PET-OMAD-S (machine-learned potential) predicts that InSc4AlN6 [No. 12] has a V/N of 10.9 Å3/atom.
GGA-PBEsol gives AlAuSc [No. 216] a density of states within about 0.2 eV of the Fermi energy of 1.282 states/eV per atom and a mean Fermi velocity ⟨v_F⟩ of 2.219 10⁵ m/s.
r2SCAN+D3(BJ)-ATM predicts that ordered In0.5Al0.25Ga0.25Sb0.75As0.25 [No. 8] has an E_f of -0.26 eV/atom.
MACE-MPA-0 (machine-learned potential) gives Zn2MgO3 [No. 8] (Cm site ordering, fraction of unlike pairs = 39%) an E_f of -1.96 eV/atom.
GGA-PBEsol predicts that TiMoRu2 [P4/mmm] (remark: without LO-TO splitting) has a highest Γ-point phonon frequency of 283 1/cm.
WC gives ordered Hf0.25Zr0.75N [No. 166] a density of states within about 0.2 eV of the Fermi energy of 0.298 states/eV per atom.
PET-OMat-S (machine-learned potential) predicts that Al2AsBi [P3m1] (remark: without LO-TO splitting) has a highest Γ-point phonon frequency of 337 1/cm.
GGA-PBE predicts that Ti2YKO6 [No. 123] (remark: doubtful) has an average electron effective mass of 0.59 m_e.
rev-vdW-DF2 gives BiWBr [No. 187] a V/N of 23.4 Å3/atom.
GGA-PBEsol predicts that GeCSi2O8 [No. 5] has an orientationally averaged effective hole mass (harmonic average) of 2.658 m_e.
HSEsol predicts that a sheet of HfSSe (+1.5% biaxial strain in its plane) (remark: doubtful) has an E_vac − E_CBM of 4.75 eV.
GGA-PBE predicts that ordered Al0.5In0.5N [No. 8] (with the lattice vectors of InGaN2) has an average electron effective mass of 0.13 m_e.
PET-OMat-S (machine-learned potential) predicts that AgPdAu2 [No. 216] (remark: without LO-TO splitting) has a highest Γ-point phonon frequency of 153 1/cm.
GGA-PBE gives InB4AsSb4 [No. 160] a density of states within about 0.2 eV of the Fermi energy of 0.235 states/eV per atom.
Experimentally, Cd0.5Zn0.5Se (alloy, F-43m) has a band gap of 2.1 eV (experimental value quoted from Adachi's 2009 compilation). HSE06@PBE predicts that ordered Cd0.5Zn0.5Se [No. 115] has a calculated electronic band gap of 1.56 eV.
GGA-PBE gives Bi2Fe3Cr3 [No. 187] a total magnetic moment per atom of 0.91 μB per atom.
Experimentally, unstrained SrTiO3 (Pm-3m) has a volume of 11.91 Å³/atom (diffraction). CHGNet 0.3.0 (machine-learned potential) predicts that strontium titanate [No. 194] ((0001) biaxial strain, ε = +1.2%) has a V/N of 12.9 Å3/atom.
GGA-PBE gives NiMn2Se4 [Fd-3m] (remark: doubtful) a total magnetic moment per atom of 0.83 μB per atom.
r2SCAN+D4 predicts that sodium tetraiodoindate [No. 156] has an E_f of -0.89 eV/atom.
Experiment gives Gd2Hf2O7 (Fd-3m) a = 10.49 Å (pyrochlore, X-ray diffraction). PBE+U predicts that pyrochlore gadolinium hafnate has an a-axis lattice constant of 10.60 Å.
LAK gives Cu3Ru2 [No. 166] ((0001) biaxial strain, ε = -0.5%) a density of states within about 0.2 eV of the Fermi energy of 0.733 states/eV per atom.
PET-OMat-S (machine-learned potential) gives Si5C3Ge2 [Imm2] a V/N of 14.1 Å3/atom.
PBE+D3(BJ) gives ordered In0.5Ga0.5Se0.5Te0.5 [No. 187] an a-axis lattice constant of 4.056 Å, a c of 16.70 Å, a ρ_calc of 5.459 g/cm^3 and an average distance from each atom to its closest neighbor of 2.612 Å.
GGA-PBEsol gives L12 Ni3Cu (at 8 gigapascals) a mean Fermi velocity ⟨v_F⟩ of 2.731 10⁵ m/s and a maximum spin magnetic moment on a single atom of 0.474 Bohr magnetons.